DFT results

crystal, space group, system, experiment, theory, remark, static relative permittivity
VCoSi, F-43m, +2% biaxial strain in the (001) plane, -, GGA-PBEsol, doubtful, 44.2
tetragonal Mg2ZnO3, I4/mmm, shear strain of +1.5% between the [001] and [110] directions, -, GGA-PBEsol, -, 13.7
rock-salt BaSe, Fm-3m, -, static permittivity = 10.7, GGA-PBEsol, -, 13.6
trigonal Y2O2Se (yttrium oxyselenide), P-3m1, -, -, GGA-PBE, -, 14.9